DFT results

We ran MACE-MPA-0 (machine-learned potential) on MgSiO3 (Ibam) (remark: without LO-TO splitting) and found that its highest-frequency Γ mode without LO–TO splitting is 1074 cm⁻¹. When MgSiO3 (R-3) is measured, the highest zone-centre phonon is 802 cm⁻¹ (powder, 293 K, Raman spectroscopy).

We ran DFT (PBEsol) on Mg2CdZnO4 (P3m1) and found that its electron band mass is 0.23 m0.

We ran DFT (PBEsol) on KLiTe (P4/nmm) and found that its formation energy is -1.07 eV atom⁻¹.

We ran DFT (PBEsol) on TaNb2Ag6In3 (Cmmm) and found that its Debye temperature derived from elastic moduli is 221.0 K.

When Sc2GaN3 (C2/m) is calculated with DFT (PBEsol), the ρ_calc is 5.259 g/cm^3, the mean nearest-neighbour distance is 2.159 Å, the lattice constant a is 10.31 Å, the lattice constant b is 3.115 Å, the c-axis length is 8.804 Å and the conventional unit-cell parameter β is 115.8 degrees.

When MgYZn2Pb (I-4m2) is calculated with HSE06 hybrid DFT, the cell volume per atom is 21.9 Å3/atom.

When Zn2Ga3AlO8 (R-3m) is calculated with DFT (PBEsol), the frequency of the lowest Γ-point optical mode (negative values denote imaginary frequencies) is 127.6 cm⁻¹, the one-third of the trace of the high-frequency dielectric tensor is 4.046, the directionally averaged long-wavelength refractive index is 2.011 and the Δn (ne − no) is -0.021.

We ran DFT (PBEsol) on Mg2SeTe (R-3m) and found that its bulk elastic modulus is 57 GPa.

We ran r2SCAN+D3(BJ) on NbV2MoB4 (Amm2) and found that its formation energy is -0.81 eV atom⁻¹.

We ran WC on D03-ordered Fe3Al and found that its electronic density of states near the Fermi level (within about 0.2 eV) is 0.960 states/eV per atom, its Fermi-surface average of vF is 2.414 10⁵ m/s, its DOS spin polarization near EF is -49.49 % and its largest single-site spin moment (m_max) is 2.414 Bohr magnetons. When it is measured, the ordered moment is 1.46 μB (for Fe, Fe II site, average).

We ran r2SCAN meta-GGA on Sr3GeO4 (Amm2) and found that its formation energy is -2.58 eV atom⁻¹.

When WCo3AlCu (I4/mmm) is calculated with PET-OMat-S (machine-learned potential), the bulk elastic modulus is 191 GPa.

When Cd3Zn2STe4 (Cm) (-3.6% biaxial strain in the (010) plane, other dimensions held) is calculated with DFT (PBEsol), the computed min. direct gap is 0.966 eV.

We ran DFT (PBEsol) on Cu2ZnBr4 (P-42m) (under 1.5 GPa pressure) and found that its frequency of the lowest Γ-point optical mode (negative values denote imaginary frequencies) is 44.32 cm⁻¹.

We ran SCAN on AgIn2AsS2 (I-4m2) (remark: doubtful: the gap is so narrow that the bands may be crossed or inverted) and found that its computed energy gap is 0.14 eV.

We ran DFT (PBEsol) on SrSn2Br5Cl (Cm) and found that its Debye temperature derived from elastic moduli is 136.6 K.

When ScHfP2 (C2/m) is calculated with r2SCAN meta-GGA, the lattice constant a is 6.436 Å, the lattice constant b is 3.714 Å, the c-axis length is 6.470 Å, the ρ_calc is 6.497 g/cm^3, the mean nearest-neighbour distance is 2.627 Å and the average distance d_avg from Hf to the 6 nearest atoms is 2.623 Å.

We ran TPSS on MgAs4 (P2_1/c) (remark: doubtful: the gap is so narrow that the bands may be crossed or inverted) and found that its computed energy gap is 0.12 eV.

We ran MACE-MPA-0 (machine-learned potential) on LaYMn2Co2P4 (C222) and found that its formation energy is -1.00 eV atom⁻¹.

We ran DFT (PBEsol) on Ti2Pt (I4/mmm) (remark: without LO-TO splitting) and found that its highest-frequency Γ mode without LO–TO splitting is 330 cm⁻¹.

When Ta5MoN6 (Imm2) is calculated with PET-MAD-S 1.6 (machine-learned potential), the formation energy is -1.19 eV atom⁻¹.

When HfRuC (P-62m) is calculated with DFT (PBEsol), the frequency of the lowest Γ-point optical mode (negative values denote imaginary frequencies) is 128.6 cm⁻¹.

When In2GaAl2P5 (I-4m2) is calculated with DFT (PBEsol), the cell volume per atom is 22.2 Å3/atom.

When Cs4TlCl5 (I4) (+2.4% [100] uniaxial strain) is calculated with N12-SX, the computed energy gap is 5.27 eV.